Calculated properties

PBEsol gives Rh$_3$Al$_5$ in #35 (using the Ag$_3$Al$_5$ cell parameters) an average DOS within approximately ±0.2 eV of the Fermi level of 0.500 states/eV per atom.
PBEsol gives SrCaSe$_6$ in #81 a formation enthalpy of -0.96 eV per atom.
HSE12s gives CdHg4SeTe4 in R3m (+4.5% biaxial strain in the (11-20) plane) a mean atomic volume of 36.0 Å³/atom.
r²SCAN+D3(BJ)-ATM gives Ca$_2$BrF$_3$ in #224 a formation enthalpy of -3.42 eV per atom.
r²SCAN predicts that Cs$_3$KAu$_2$P$_2$ in #6 (using the Cs$_3$KAg$_2$P$_2$ cell parameters) (remark: doubtful) has a one-third of the trace of the high-frequency dielectric tensor of 6.408 and a long-wavelength refractive index n$_∞$ averaged over polarisation directions of 2.531.
HSE12+SOC gives CdAl$_4$Sb$_4$Se in #160 a calculated E$_g$ (direct) of 1.536 eV.
PBEsol gives BaCrNiAs$_2$ in #119 (pressure: 12 GPa) (remark: without LO-TO splitting) a highest Γ-point phonon frequency of 350 cm-1.
PBEsol+D3(BJ)-ATM gives Al2Te2ClBr in Cm a formation enthalpy of -0.82 eV per atom.
HSE06 gives CaTaO$_3$ in #127 a formation enthalpy of -2.85 eV per atom.
Experiment gives Lu2C3N6 (R32) a volume of 15.16 Å³/atom (293 K, diffraction). SevenNet-0 (machine-learned potential) gives Lu$_2$C$_3$N$_6$ in #12 a mean atomic volume of 12.2 Å³/atom.
r²SCAN gives PtS in P42/m (-0.75% biaxial strain in the (001) plane) a lowest optical-branch frequency at the BZ center (negative for an imaginary mode) of 79.65 cm-1.
PBEsol on HSE06 bands+SOC gives Ba$_2$CaSe$_3$ in #164 an isotropic average of the electron mobility at T = 300 K of 43.53 cm2/V·s, an ab-plane electron mobility μ$_e$ at T = 300 K of 43.63 cm2/V·s and an electron mobility parallel to c at 300 K of 43.33 cm2/V·s.
Experimentally, BP (F-43m) has a volume of 11.77 Å³/atom (diffraction). PBEsol predicts that BP (boron phosphide) in #225 has a mean atomic volume of 9.9 Å³/atom.
WC predicts that Cd2PbO4 in C2/m has a hole effective mass m$_h$* harmonically averaged over directions of 1.176 m0.
PBEsol gives ZrNi$_2$In$_3$ in #191 an average DOS within approximately ±0.2 eV of the Fermi level of 0.514 states/eV per atom, an isotropic shear modulus μ (Hill approximation) of 53.73 GPa, an E$_{VRH}$ of 140.0 GPa, a single-crystal elastic constant C11 of 167.8 GPa, a single-crystal elastic constant C12 of 87.47 GPa and a single-crystal elastic constant C13 of 86.45 GPa.
HSE06 predicts that YScIn$_6$ in #123 has a B$_0$ of 61 GPa.